Calculations on Ga2AlBN4 (space group P-42m) (-0.75% biaxial strain in the (001) plane) with HSE06 yield a calculated Eg of 4.31 eV.
With r2SCAN, we obtain for rhombohedral SrYInSnO₆ (space group R3) a static dielectric constant ε0 of 12.7.
Calculations on A15 V3Ge (space group Pm-3n) (-1.5% uniaxial strain along [001]) with TM yield a V/N of 13.1 Å³ per atom. Measurements on unstrained V3Ge (Pm-3n) find a volume of 13.48 Å³/atom (diffraction).
Calculations on triclinic Y₂W₂Se₉ (space group P1̄) with PBEsol yield a V/N of 24.5 Å³ per atom.
Calculations on rhombohedral GaAl₃BAs₅ (space group R3m) (+1.5% (0001) biaxial strain, out-of-plane dimension fixed) with HSE06 yield a wavenumber of the lowest-lying optical phonon at the Brillouin zone centre (negative if imaginary) of 51.50 1/cm.
With PET-OMat-S+D3(BJ) (machine-learned potential), we obtain for cubic KNa₂P (space group Fm3̄m) a formation enthalpy of -0.35 eV atom⁻¹.
With r2SCAN, we obtain for monoclinic Ag₂Ga₂S₃Te (space group C2) an electron effective mass m* of 0.15 mₑ.
Calculations on CdI2-type HfS₂ (under uniaxial strain of +3.6% in the [11̄00] direction) with r2SCAN+D3(BJ) yield an E_strain of 12.40 meV per atom and a uniaxial tensile stress (negative in compression) of 5.016 GPa.